According to SevenNet-0 (machine-learned potential), Na2FeCdAs2 in No. 115 has a lowest zone-center optical phonon frequency (negative if imaginary) of 41.92 cm^-1.

At the HSE06 level, a (110)-oriented surface of zinc-blende boron phosphide in No. 216 (14.4 Å film) shows a calculated minimum direct band gap of 2.174 eV. Experiment gives BP (F-43m) a smallest direct gap of 4.25 eV (film, photo- and electroreflectance).

According to r2SCAN, a (010)-oriented surface of TaWMo in No. 38 (4.5 Å film) has a specific surface energy of 3.08 J/m2.

At the PET-OMat-S+D3(BJ) (machine-learned potential) level, ZrSnS4 in P2/m shows a formation enthalpy of -1.05 eV per atom.

At the vdW-DF-cx level, Au substituting for Cu in tolbachite (CuCl2) in C2/m (25% Au) shows a largest single-site spin moment (m_max) of 0.018 μ_B.

At the PBE level, a (11-20)-oriented surface of Ga5P2As2Sb in No. 160 (6.1 Å film) shows a specific surface energy of 0.56 J/m2.

At the PBE+rVV10L level, a two-dimensional crystal of 1T-hafnium disulfide in No. 164 (4 layers) shows an electron affinity of 5.19 eV.

At the BLYP level, the neutral H interstitial in Hf2TiC3 in No. 139 (30-atom cell) shows a density of states within about 0.4 eV of the Fermi energy of 0.160 states/eV per atom.